| Formula | Symmetry | Case | Method | Volume per atom [Å3/atom] | experimental value |
|---|---|---|---|---|---|
| tetragonal calcium palladium silicide (CaPd2Si2) | I4/mmm | - | DFT (PBEsol) | 17.1 | - |
| GeTiO4 | P63mc | - | r²SCAN+D3(BJ) | 22.5 | - |
| Cs2ClBr | P4mm | - | DFT (PBE) | 39.6 | - |
| TiTaNbN3 | Pmm2 | - | PET-MAD-S 1.6 (machine-learned potential) | 10.5 | - |
| monoclinic AlNbO4 | C2/m | -0.5% uniaxial strain along [100] | DFT (PBE) | 12.0 | - |
| Cu2GeP2Cl2 | Fmm2 | - | PET-OMat-S (machine-learned potential) | 21.0 | - |
| ZrTi2VSi4 | Pmm2 | at 4 GPa | DFT (PBEsol) | 14.6 | - |
| trigonal niobium carbide (Nb2C) | P-3m1 | -1% equibiaxial strain in (0001) | MACE-MPA-0 (machine-learned potential) | 13.9 | - |
| Ti2CN | Pmm2 | +1.2% biaxial strain in the (100) plane | GFN1-xTB (tight binding) | 10.4 | - |
| orthorhombic tantalum nitride (Ta8N5) | Cmmm | - | PET-OMat-S (machine-learned potential) | 12.7 | - |
| GeFe2O4 | Fd-3m | +1.6% uniaxial strain along [111] | DFT (PBE) | 10.8 | unstrained GeFe2O4 (Fd-3m): volume = 10.63 Å³/atom (diffraction) |
| Ga4SbAs2P | P-42m | +2% biaxial strain in the (001) plane | PET-OMAD-S (machine-learned potential) | 23.8 | - |
| cubic K2PbClF6 | Fm-3m | at p = 0.5 GPa | rev-vdW-DF2 | 21.1 | - |
| monoclinic Cd3Zn2S3Se2 | Cm | +1.5% strain applied along the [001] axis | Stillinger-Weber (force field) | 24.0 | - |
| cubic intermetallic Cu2CoSn | Fm-3m | - | DFT (PBEsol) | 13.3 | - |
| B2 NiAl | Pm-3m | - | DFT (r2SCAN) | 11.7 | volume = 11.96 Å³/atom (diffraction) |
| rhombohedral titanium niobium carbide (TiNbC2) | R-3m | - | DFT (PBE) | 10.7 | - |
| orthorhombic intermetallic NbW2 | Fmmm | - | PET-MAD-S 1.6 (machine-learned potential) | 16.6 | - |
| trigonal Sr3SiSe | P3m1 | at p = 4 GPa | DFT (PBE) | 30.6 | - |
| rhombohedral Hg2NBr | R3m | - | PBE+D3(BJ) | 24.1 | - |
| B1 InAs | - | +1.6% equibiaxial strain in (111) | GFN1-xTB (tight binding) | 19.4 | unstrained InAs (F-43m): volume = 27.79 Å³/atom (diffraction) |
| Cs3BrI2 | P4/mmm | +1.5% biaxial strain in the (001) plane | MACE-MPA-0 (machine-learned potential) | 49.1 | - |
| monoclinic indium gallium aluminum nitride (InGa4AlN6) | Cm | - | PET-OMat-S (machine-learned potential) | 12.2 | - |
| rhombohedral PbSiCSn | R3m | at p = 3 GPa | PET-OMat-S (machine-learned potential) | 20.0 | - |